Computed values

mBEEF predicts that CsVSe₂ in C2/c (magnetic ordering: ferromagnetic) (remark: doubtful: it includes the strain energy of another functional's geometry) has a formation energy of -1.1 eV per atom.
B3PW91 predicts that Sn₂SSeTe₂ in P2 (remark: doubtful: it includes the strain energy of another functional's geometry) has an energy relative to the C2 order with 100% unlike pairs of 7.676 meV/atom.
PET-MAD-S 1.6 (machine-learned potential) gives Sr₂CuO₂I in R-3m (under biaxial strain of -2.4% in the (0001) plane) an energy relative to the unstrained cell of 8.843 meV/atom and a mean in-plane stress, positive in tension of -2.535 GPa.
PBEsol gives Pt₃AuPd₂Cu₆ in I4mm (under biaxial strain of +1.5% in the (100) plane) a volume of 13 Å³ per atom.
PBEsol gives Nb2MoNi in P4/mmm a volume of 15 Å³ per atom.
r2SCAN predicts that Cd5Cu in Cmmm (at 8 GPa) has a lattice constant a of 4.154 Å, a lattice constant b of 12.37 Å, a lattice constant c of 4.165 Å, a density of 9.710 g/cm³, a mean distance to the nearest neighbour of 2.874 Å and a shortest distance from Cu to its first shell of neighbours of 2.876 Å.
In the lab, TiTe (P63/mmc) shows a volume of 20.34 Å³/atom (diffraction). r2SCAN gives titanium monotelluride in P-6m2 a volume of 21 Å³ per atom.
PBEsol gives RhCu₅ in P2/m a density of 9.872 g/cm³, a mean distance to the nearest neighbour of 2.514 Å, a lattice constant a of 4.382 Å, a lattice constant b of 2.587 Å, a lattice constant c of 6.245 Å and a β of the conventional cell of 91.76 °.
WC predicts that Ti₂Ni₄ZnAl in P-3m1 has a density of states within about 0.2 eV of the Fermi level of 0.804 states/eV per atom.
PBEsol predicts that K₂Cd in P6/mmm (cell parameters taken from K₂Ag) (remark: doubtful) has a density of states within about 0.2 eV of the Fermi level of 0.735 states/eV per atom and a mean Fermi velocity of 5.027 10⁵ m/s.
HSE06+D3 predicts that TiBr₂I₂ in Cmmm (applied [001]–[100] shear of +1.8%) has a theoretical band gap of 1.3 eV.
PBEsol gives MgK₂SnS₄ in P-42m a lowest optical phonon at the zone centre (negative if imaginary) of 58.43 cm⁻¹.